Formula & Symmetry & Case & Method & Volume per atom [Å^3/atom] & experiment \\
\hline
rhombohedral In4TeSeS2 & #160 & - & PBE+D3(BJ) & 29.0 & - \\
monoclinic ZrGe3O8 & #6 & - & PBEsol & 13.5 & - \\
cubic WO3 & - & +1.6% biaxial strain parallel to (001) & PET-OMat-S (machine-learned potential) & 14.8 & unstrained WO3 (P21/c): volume 13.22 Å³/atom (diffraction) \\
In3SbAs2 & Imm2 & - & PET-OMat-S (machine-learned potential) & 31.8 & - \\
tetragonal Ti3Co5B2 & #127 & - & PBE & 10.8 & volume 10.95 Å³/atom (diffraction) \\
orthorhombic HfTi2SiO8 & #47 & - & SevenNet-l3i5 (machine-learned potential) & 10.7 & - \\
tetragonal Ba2InPO6 & #123 & - & PBE & 13.8 & - \\
CdMg5O6 & Cm & - & LDA & 12.2 & - \\
filled skutterudite LaRu4P12 & - & -0.5% biaxial strain parallel to (001) & PET-MAD-S 1.6 (machine-learned potential) & 15.5 & - \\
trigonal SnHf2MoS8 & #156 & - & PBE+D3(BJ) & 20.5 & - \\
trigonal Ga3SbAs2 & #156 & - & LDA & 24.1 & - \\
Ni3Sn2Bi2 & Cm & +2% uniaxial strain along [100] & SevenNet-0 (machine-learned potential) & 19.9 & - \\